First-principles data

Crystal; Symmetry; System; Method; Remark; Result; experiment
In₃Pt₂Co; P3̄m1; -; MS1; -; net magnetic moment μ 0.3 μB/atom; -
ordered Si₀.₅Ge₀.₅O₂; Cmmm; -; DFT (PBEsol); -; "density 5.286 g/cm³; ⟨dNN⟩ 1.809 angstrom; unit cell dimension a 6.062 angstrom; cell parameter along the b axis 6.129 angstrom; c-axis length 2.785 angstrom; average Si-site bond length (6 nearest neighbors) 1.799 angstrom"; -
Ca3LaNP2; Immm; -; HSEsol; -; calculated band gap 1.4 eV; -
GaYO₃; Pm3̄m; -; MACE-MPA-0 (machine-learned potential); without LO-TO splitting; highest optical phonon frequency at Γ 700 cm^-1; -
Cu₅Pt; P4/mmm; -; BEEF-vdW; -; formation energy 0.0 eV/atom; -
Cu₂Mg₂Sr; I4/mmm; -; DFT (PBEsol); without LO-TO splitting; highest optical phonon frequency at Γ 269 cm^-1; -
Sc₂ZnAg₂S₅; Cm; -; r2SCAN meta-GGA; doubtful; hole effective mass (harmonic mean over directions) 1.114 m₀; -
δ′-Ti₂N; -; +0.75% biaxial strain in the (110) plane; PET-OMAD-S (machine-learned potential); -; volume per atom 12 Å³/atom; unstrained Ti2N (I41/amd): volume = 12.58 Å³/atom (diffraction)